We ran HSEsol on tetragonal AgCuBi (space group I4mm) (lattice fixed to that of AgCuIn) and found that its D(E) averaged from about 0.2 eV below to about 0.2 eV above EF is 0.256 states/eV per atom and its average Fermi velocity is 12.23 10⁵ m/s.
When wurtzite AlN (space group P63mc) (biaxially strained by -2.4% in the (11-20) plane) is calculated with DFT (r2SCAN), the unit cell dimension a is 3.062 Å, the c lattice constant is 4.856 Å, the theoretical density is 3.384 g/cm3, the average nearest-neighbor distance is 1.863 Å, the smallest first-neighbour distance of aluminum is 1.863 Å and the distance from Al to its farthest first-shell neighbor is 1.875 Å. As measured, unstrained AlN (P63mc) has a = 3.112, c = 4.98 Å and a density of 3.255 g/cm³ (ceramic, 98-99.8% purity).
We ran PET-OMAD-S (machine-learned potential) on YGaO2S (space group P4mm) (remark: without LO-TO splitting) and found that its maximum zone-center phonon frequency (no LO-TO splitting) is 552 cm-1.
When tetragonal HfGeAs (space group P4/nmm) is calculated with LDA (VWN), the calculated bandgap is 0.00 eV.
We ran DFT (r2SCAN) on 2H delafossite AgAlO2 and found that its unit cell dimension a is 2.880 Å, its c lattice constant is 12.26 Å, its theoretical density is 6.293 g/cm3 and its average nearest-neighbor distance is 1.965 Å. As measured, AgAlO2 (P63/mmc) has a = 2.896, c = 12.219 Å (2H, single crystal, X-ray diffraction).
We ran r²SCAN+D3(BJ)-ATM on hexagonal BaAu5 (space group P6/mmm) and found that its mean atomic volume is 22.0 Å3/atom. In the lab, it shows a volume of 21.23 Å³/atom (diffraction).
We ran DFT (r2SCAN) on PbSiGe2 (space group C2/m) (+3% uniaxial strain along [010], other dimensions held) and found that its average nearest-neighbor distance is 2.499 Å, its smallest first-neighbour distance of silicon is 2.405 Å and its distance from Si to its farthest first-shell neighbor is 2.705 Å.
We ran HSE06+D3(BJ) on monoclinic N (space group C2/c) (ε_[001] = +1%, uniaxial) and found that its calculated bandgap is 9.57 eV. Experiment gives N2 (Pa-3) an optical gap of 8.5 eV (film, 6 K, VUV absorption).
We ran DFT (PBEsol) on tetragonal Ti2Pd2NiCuZn2 (space group P-4m2) and found that its D(E) averaged from about 0.2 eV below to about 0.2 eV above EF is 0.771 states/eV per atom, its polycrystalline shear modulus in the Voigt-Reuss-Hill approximation is 39.41 GPa, its Hill Young's modulus EH is 109.6 GPa, its elastic modulus C11 is 251.8 GPa, its elastic modulus C12 is 90.24 GPa and its elastic modulus C13 is 158.8 GPa.
When rhombohedral Ba2CuO2I (space group R-3m) is calculated with DFT (r2SCAN), the electron effective mass m* is 0.88 m0.
When orthorhombic Fe5Ga (space group Cmmm) ((001)-plane biaxial strain: +1.6%, cell clamped out of plane) is calculated with WC, the net spin moment is 1.92 μB per atom.
We ran DFT (r2SCAN) on tetragonal PdNi2Al (space group P4/mmm) (ε_[001] = -1%, uniaxial) and found that its unit cell dimension a is 3.635 Å, its c lattice constant is 3.685 Å, its theoretical density is 8.551 g/cm3, its average nearest-neighbor distance is 2.570 Å, its smallest first-neighbour distance of aluminum is 2.570 Å and its distance from Al to its farthest first-shell neighbor is 2.588 Å.
We ran DFT (r2SCAN) on Ti3Cu (space group P4/mmm) and found that its softest optical mode frequency at q = 0 (negative if unstable) is 145.1 cm-1.
We ran HSE06+BSE on rhombohedral La2CaTiO6 (space group R-3) (lattice fixed to that of La2PbTiO6) (remark: doubtful) and found that its binding energy E_bind of the lowest momentum-direct exciton is 1.130 eV, its lowest bright exciton energy is 3.820 eV and its index of refraction at 589 nm (excitons included) is 2.161.
When BaSr3Cl4F4 (space group I4mm) is calculated with hybrid DFT (HSE06) (remark: without LO-TO splitting), the maximum zone-center phonon frequency (no LO-TO splitting) is 264 cm-1.
When TiV2Co6Sn3 (space group Immm) (at 16 GPa) is calculated with r²SCAN+rVV10, the D(E) averaged from about 0.4 eV below to about 0.4 eV above EF is 0.408 states/eV per atom, the spin polarization around the Fermi energy is 97.72 % and the highest spin magnetic moment among all atomic sites is 1.172 μB.
When tetragonal Zr2N2O (space group I4/mmm) is calculated with DFT (LDA) (remark: doubtful), the electron effective mass m* is 0.32 m0.
When tetragonal Rb5CuO2Te (space group P4/mmm) is calculated with DFT (PBEsol) (remark: doubtful), the ε(0) is 8.4.
We ran DFT (PBEsol) on hexagonal Mg5Zn (space group P-62m) and found that its ρ(300 K) is 7.6 μΩ-cm.
When cubic TiRu6Rh (space group Fm-3m) is calculated with hybrid DFT (HSE06) (remark: doubtful: it includes the strain energy of another functional's geometry), the E_f is -0.08 eV/atom.
We ran GW (G₀W₀@r²SCAN) on tetragonal SrAl2S4 (space group I422) (biaxially strained by -1.6% in the (110) plane) and found that its calculated bandgap is 5.70 eV.
We ran DFT (PBEsol) on cubic Y2Ni6B (space group Fm-3m) and found that its E_f is -0.41 eV/atom.
When monoclinic In2GaAlP4 (space group Cm) (biaxially strained by -3.6% in the (100) plane) is calculated with GW (G₀W₀@HSE06), the calculated minimum direct band gap is 1.946 eV.
When cubic Ca3GaO (space group Pm-3m) (biaxially strained by -1.6% in the (001) plane) is calculated with DFT (r2SCAN), the smallest first-neighbour distance of gallium is 3.322 Å.
When monoclinic Al3SbS4Se2 (space group Cm) is calculated with DFT (PBEsol), the ε(0) is 13.5.
We ran rigid-ion Morse (force field) on cubic Ca3SiO5 (space group P-43m) (remark: without LO-TO splitting) and found that its maximum zone-center phonon frequency (no LO-TO splitting) is 949 cm-1.
When Ti2NbAlC2 (space group P63mc) is calculated with PET-OMat-S (machine-learned potential), the mean atomic volume is 13.1 Å3/atom.
When trigonal Mn2Ga2Ge (space group P-3m1) is calculated with DFT (r2SCAN) (remark: without LO-TO splitting), the maximum zone-center phonon frequency (no LO-TO splitting) is 250 cm-1.
We ran hybrid DFT (HSE06) on orthorhombic ScAgGa (space group Imm2) and found that its E_f is -0.49 eV/atom.
When CdI2-type SiS2 (biaxially strained by -1.5% in the (0001) plane) is calculated with MACE-MPA-0+D3(BJ) (machine-learned potential), the mean atomic volume is 17.7 Å3/atom. Measurements on unstrained SiS2 (I-42d) find a volume of 21.34 Å³/atom (diffraction).
We ran DFT (PBEsol) on monoclinic Tl2HfZrS4Cl2 (space group Pm) and found that its polycrystalline shear modulus in the Voigt-Reuss-Hill approximation is 11.78 GPa, its Hill Young's modulus EH is 31.23 GPa, its maximum phonon frequency at Γ (simulation cell) is 326.3 cm-1, its formation energy referenced to the P21/m phases of TlHfS2Cl and TlZrS2Cl is 0.245 meV per atom, its Hill-averaged Poisson ratio is 0.325 and its isotropic aggregate VP is 2.829 km/s.
When orthorhombic Hf2ZrCo3Ni3Ga3 (space group Imm2) is calculated with TM, the calculated bandgap is 0.00 eV.